Compound	Symmetry	Case	experiment	Theory	Remark	Result
La₂Rh₄ZnIn₅	Cmmm	-	-	HSEsol	-	computed bandgap energy 0.00 eV
CsKIn₂Cl₆	R3	-	-	WC	-	cell volume per atom 31.6 Å³ per atom
In₂BaCl₂Br₂	C2/m	on the lattice of In2PbCl2Br2	-	rVV10	-	average distance from each atom to its closest neighbor 3.034 angstrom; mean Ba-site bond distance (CN = 6) 3.051 angstrom
Pb₃Sn₂S₄Se	R3m	-	-	DFT-PBEsol	-	isotropic shear modulus μ (Hill approximation) 32.74 GPa; VRH Young's modulus 82.89 GPa; C11 100.5 GPa; C12 30.39 GPa; C13 46.16 GPa; C33 84.80 GPa
Ga₅As₄Sb	I-4m2	-	-	optB88-vdW	-	enthalpy of formation -0.30 eV per atom
Cd₂ZnSeTe₂	Cm	-	-	DFT-PBEsol	-	cell volume per atom 29.9 Å³ per atom
Ca₆SeTe₅	C2/m	-	-	DFT-PBEsol	-	average high-frequency dielectric constant 6.731; long-wavelength refractive index n_∞ averaged over polarisation directions 2.595
Sc₄HfTiIn₆	I4/mmm	-	-	DFT (LDA)	doubtful: it includes the strain energy of another functional's geometry	enthalpy of formation -0.41 eV per atom
Al₄Si₄As₃P	Cm	-	-	SOGGA	doubtful: it includes the strain energy of another functional's geometry	ΔE_mix vs. P3m1 AlSiP and P3m1 AlSiAs 0.300 meV/atom
InGa5B2As8	R3m	-	-	DFT-r2SCAN	-	enthalpy of formation -0.18 eV per atom
LiNi₂IO₆	R3	-	-	DFT-r2SCAN	-	computed bandgap energy 1.82 eV
CaMnSi₂O₆	R-3	-	CaMnSi2O6 (C2/c): volume = 11.48 Å³/atom (diffraction)	r2SCAN+rVV10	-	cell volume per atom 12.5 Å³ per atom
MgYPdAg	F-43m	-	-	LDA+SOC	-	DOS within ~0.2 eV of E_F 0.636 states/eV per atom; average Fermi velocity 5.835 10⁵ m/s
Nb₃Te₂	I4/mmm	-2% biaxial strain in the (001) plane	-	r2SCAN+D3(BJ)	-	lowest zone-centre optic mode frequency (negative when imaginary) 55.76 cm^-1
Li2CaOSe	P4/mmm	-	-	HSE06+BSE	-	refractive index at λ = 589 nm from the Bethe–Salpeter equation 2.374
Na₃HF₂	Immm	-0.8% uniaxial strain along [001]	-	DFT-r2SCAN	-	longest H bond length in the first coordination shell 2.346 angstrom; average Poisson strain 0.171 %
Ti2TaWN4	I4/mmm	-	-	DFT-r2SCAN	-	DOS within ~0.2 eV of E_F 0.461 states/eV per atom
Hf₂CrN	P6₃/mmc	-	-	OFR2	not the ground state	DOS within ~0.2 eV of E_F 0.575 states/eV per atom; spin polarization near E_F 13.88 %; maximum spin magnetic moment on a single atom 2.575 Bohr magnetons
LiTaRuSn	F-43m	-	-	DFT-r2SCAN	-	cell volume per atom 15.6 Å³ per atom
Sr₄H₅F₃	P-43m	-	-	DFT-r2SCAN	-	enthalpy of formation -1.99 eV per atom
wurtzite BP	P63mc	-	BP (zinc blende, F-43m): bulk modulus = 173 GPa (elastic measurements)	DFT-PBEsol	-	incompressibility 170 GPa
Si₄GeSn₃	P2	-	-	SOGGA	-	enthalpy of formation 0.12 eV per atom
Ba₄Te₃Se	Pm-3m	-	-	r2SCAN+D3(BJ)	-	enthalpy of formation -2.17 eV per atom
δ-WN	P-6m2	-	WN (phase not stated): Young's modulus = 390 GPa (single crystal)	DFT-r2SCAN	-	DOS within ~0.4 eV of E_F 0.500 states/eV per atom; isotropic shear modulus μ (Hill approximation) 173.1 GPa; VRH Young's modulus 453.9 GPa; C11 675.5 GPa; C12 199.7 GPa; C13 287.0 GPa
calcium silicon nitride (CaSiN₂)	I-42d	-	CaSiN2 (Pbca): volume = 12.11 Å³/atom (150 K, diffraction)	r2SCAN+rVV10	-	cell volume per atom 11.9 Å³ per atom
TiGeO₄	I-4m2	-2.4% biaxial strain in the (001) plane	-	rev-vdW-DF2	doubtful	hole effective mass m_h* harmonically averaged over directions 2.575 m0
Ba3Sc2Cu2O5S2	I4/mmm	-2.25% uniaxial strain along [001]	-	DFT-PBEsol	-	static dielectric constant ε_0 23.5
V2Se5	P21/m	-	-	r2SCAN+D3(BJ)	-	enthalpy of formation -0.49 eV per atom
Zr₂TiRh₃	P4/mmm	-	-	DFT-PBEsol	-	incompressibility 188 GPa
InPbI2Br	Cm	-	-	PET-MAD-S 1.6 (machine-learned potential)	-	isotropic shear modulus μ (Hill approximation) 5.34 GPa; VRH Young's modulus 13.38 GPa; ν (Hill average) 0.253; polycrystalline P-wave velocity 1.764 km/s; polycrystalline transverse sound velocity 1.015 km/s; θ_D^el 96.53 K
Sr₂AuSb	P4/mmm	-	-	PET-OMat-S (machine-learned potential)	-	θ_D^el 183.5 K
Ca₄N₂HI	R-3m	-	-	DFT-PBEsol	-	cell volume per atom 18.7 Å³ per atom